According to PBEsol, monoclinic barium arsenide (BaAs3) in No. 14 has a theoretical minimum direct band gap of 1.036 eV.
According to SOGGA, monoclinic CdZn3S2Se2 in No. 8 has a theoretical minimum direct band gap of 1.149 eV.
At the HSE06 level, orthorhombic ScAuSnS2Se in No. 63 shows a theoretical minimum direct band gap of 1.792 eV.
At the HSE12 level, a (11-20) slab of trigonal cerium titanium oxide (CeTi2O6) in No. 162 (10.1 Å film) shows a theoretical minimum direct band gap of 4.326 eV. Measurements on bulk CeTi2O6 (C2/m) find a band gap of 2.7 eV.
At the HSE06+D3(BJ) level, a sheet of Hf3TiS5Se3 in Cm (2 layers) shows a theoretical minimum direct band gap of 1.183 eV and a hole effective mass (harmonic mean over directions) of 0.334 m_0.
According to HISS, orthorhombic Rb2PdF3Cl(110) surface in No. 38 (8.9 Å film) has a theoretical minimum direct band gap of 4.717 eV.
At the HISS level, monoclinic In3GaN2As2(010) surface in No. 8 (5.7 Å film) shows a theoretical minimum direct band gap of 1.692 eV.
According to HISS, a (10-10) surface slab of magnesium scandium tin oxide (MgSc2SnO6) (about 9 Å thick (on the ordered crystal's own axes), with In for the outermost Sc) has a theoretical minimum direct band gap of 2.820 eV.
At the HSE06 level, monoclinic GeO2(010) surface in No. 9 (8.9 Å film) (remark: doubtful: the cells may differ in a second way, such as a distortion that only some of them made, so their differences needn't come from the stated change) shows a theoretical minimum direct band gap of 4.993 eV. Measurements on bulk GeO2 (rutile, P42/mnm) find a band gap of 4.68 eV (10 K, optical absorption).
At the r2SCAN level, the (010) surface of Cs2In2As2O in C2/m (4.3 Å film) shows a theoretical minimum direct band gap of 1.074 eV.
At the HISS level, orthorhombic strontium tin oxide (Sr2SnO4) in No. 64 shows a theoretical minimum direct band gap of 5.795 eV. Measurements on it find an optical gap of 4.6 eV (roughly, at an unstated temperature, by optical absorption).
At the PBEsol level, orthorhombic GaAl2B2N5(010) surface in No. 44 (7.1 Å film) shows a theoretical minimum direct band gap of 1.691 eV.
According to sX-LDA, hexagonal AcAt3(0001) surface in No. 176 (7.4 Å film) has a theoretical minimum direct band gap of 2.765 eV.
At the HSE06 level, orthorhombic YTaN2O(010) surface in No. 26 (6.1 Å film) shows a theoretical minimum direct band gap of 2.987 eV. When bulk YTaN2O (alloy, Pnma) is measured, the band gap is 2.1 eV (diffuse reflectance).
At the HSE06 level, monoclinic PbBiO2F(100) surface in No. 11 (12.3 Å film) shows a theoretical minimum direct band gap of 3.841 eV.
At the N12-SX level, orthorhombic indium aluminum arsenide (In2AlAs3) in No. 36 shows a theoretical minimum direct band gap of 1.269 eV.